DFT results

Crystal	Symmetry	System	Method	Remark	Result	expt.
Sc2Rh4ZnAl	R-3m	-	r2SCAN	-	theoretical bandgap energy 0.00 eV	-
CuTlSe2	P-4m2	-	r2SCAN	-	E_f -0.30 eV/atom	CuTlSe2 (I-42d): formation enthalpy -97.91 kJ/mol (298 K, EMF)
C22H12S2	P21	at 2 GPa	r2SCAN+D3(BJ)	-	longest C bond length in the first coordination shell 1.436 Å; volume change -10.98 %	-
C22H24S4	P-1	-	HSE06+D3(BJ)	doubtful: the cell isn't fully relaxed	theoretical bandgap energy 2.61 eV	-
Pb4SnSTe4	I4/mmm	-	PBEsol	-	min. optical phonon freq. at Γ (imag. as negative) -119.8 cm⁻¹	-
CoRu5Sn6	C2/m	-1.2% biaxial strain in the (001) plane	PBEsol+DMFT	-	maximum dynamically screened moment of a d shell in the paramagnetic state 0.948 μ_B; largest equal-time local magnetic moment of any d shell 1.560 μ_B; quasiparticle mass enhancement 1/Z 1.855	-
C36H30N4	P-1	at 2 GPa	HSE06+D3(BJ)	-	average volume per atom 8.5 Å3/atom	C36H30N4 (P-1) at ambient pressure: volume 10.29 Å³/atom (296 K, diffraction)
Co3Ge2S2	R-3m	+2.25% shear strain between [0001] and [1-100]	r2SCAN	-	net spin moment 0.14 Bohr magnetons per atom	-
MgZnS2	P-4m2	-	DD-r2SCANH	-	theoretical bandgap energy 4.56 eV	-
Be2Mg5S4Se3	R3m	-	PET-MAD-S 1.6+D3(BJ) (machine-learned potential)	-	B0 59 GPa	-
SrCa3Co2Ag2N2	Fmmm	-	HSE06	-	average volume per atom 18.9 Å3/atom	-
Mg2Zn2STe3	R3m	-	HSE06	-	theoretical bandgap energy 1.40 eV	-
KNaZnCdSbAs	P3m1	-	r2SCAN	-	energy at which optical absorption first reaches 10 per micrometre 1.953 eV; reflectance R at λ = 589 nm 33.69 %; refractive index at 589 nm 3.685; k at 589 nm 0.527; refractive index at 193 nm 1.225; k at 193 nm 1.456	-
Hf4Se3Te5	-	2D sheet, +1.5% biaxial strain in its plane	PET-MAD-S 1.6 (machine-learned potential)	-	elastic strain energy 3.743 meV per atom; mean normal membrane stress (tension positive) 0.868 N/m	-
WCr10	C2/m	-0.5% biaxial strain in the (010) plane	HSEsol	-	DOS within ~0.4 eV of EF 0.443 states/eV per atom	-
Li5HF4	R-3m	-	LDA	-	Debye temperature derived from elastic moduli 832.0 K	-
HfSnO4	P-4m2	-	HSE06	-	theoretical bandgap energy 3.29 eV	-
α-quartz SiO2	-	+3% shear strain between [0001] and [11-20]	DD-r2SCANH	-	theoretical direct band gap 10.62 eV	unstrained SiO2 (P42/mnm): optical gap 8.75 eV (single crystal, 290 K, optical absorption threshold)
Si2H12B2N2	P21/c	-	GW (G0W0 from r2SCAN)	-	theoretical direct band gap 6.812 eV	-
Pt5SSe8Te	P3m1	-1% biaxial strain in the (0001) plane	LDA	doubtful	DOS within ~0.4 eV of EF 0.296 states/eV per atom	-
TiPt2SSe5	P3m1	+2% biaxial strain in the (0001) plane	HSE06+D3(BJ)	-	DOS within ~0.2 eV of EF 0.083 states/eV per atom	-
Pd3Ni3Cd2	Pmmm	-	PBEsol	without LO-TO splitting	highest Γ-point phonon frequency 231 cm⁻¹	-
AuAg4	Immm	-	SevenNet-l3i5 (machine-learned potential)	-	min. optical phonon freq. at Γ (imag. as negative) 46.88 cm⁻¹	-
Li2CuTaS4	Pc	-	PET-MAD-S 1.6 (machine-learned potential)	-	min. optical phonon freq. at Γ (imag. as negative) 57.94 cm⁻¹	-
La2Pt2SiGe3	Amm2	-	PET-OMat-S (machine-learned potential)	-	average volume per atom 21.1 Å3/atom	-
K2Mg2SbBi	P4mm	-	LDA	-	polycrystalline shear modulus in the Voigt-Reuss-Hill approximation 15.87 GPa; Hill-averaged Young's modulus 39.79 GPa; elastic stiffness constant C11 60.35 GPa; elastic stiffness constant C12 9.47 GPa; elastic stiffness constant C13 15.62 GPa	-
MnCo4Pt	P2/m	+4.5% uniaxial strain along [100]	PBEsol	-	a-axis lattice constant 4.576 Å; unit cell dimension b 2.546 Å; lattice parameter c 6.130 Å; density ρ 11.29 g/cm3; mean distance to the closest neighbouring atom 2.451 Å; minimum first-shell coordination distance d_min of Co 2.400 Å	-
Sc3As2Se	P-3m1	+0.5% uniaxial strain along [11-20]	r2SCAN	-	average Poisson strain -0.121 %	-
FeCuP2O6	R3	-	HLE17	-	maximum atom-resolved spin moment 3.806 μ_B	-
2H-TaSe2	-	-3% uniaxial strain along [11-20]	HSE06+D3(BJ)	-	DOS within ~0.2 eV of EF 0.626 states/eV per atom	-
Ge-III	-	-	r2SCAN	-	a-axis lattice constant 5.948 Å; lattice parameter c 7.101 Å; density ρ 5.761 g/cm3; mean distance to the closest neighbouring atom 2.485 Å	a = 5.933, c = 6.98 Å (ST12 tetragonal (Ge-III), powder XRD), density 5880 kg/m³ (γ, tP12, metastable, decompressed from high pressure)
NaCuPS4	I-4	-	PBEsol	doubtful: the smearing may have much effect on the result	maximum atom-resolved spin moment 0.246 μ_B	-